Simulation summary

| Formula | Symmetry | Method | Computed energy gap [eV] | expt. |
|---|---|---|---|---|
| zircon-type ScVO4 | I41/amd | HSE06 hybrid DFT | 4.17 | optical gap = 3.49 eV (77 K, lowest band of the luminescence excitation spectrum) |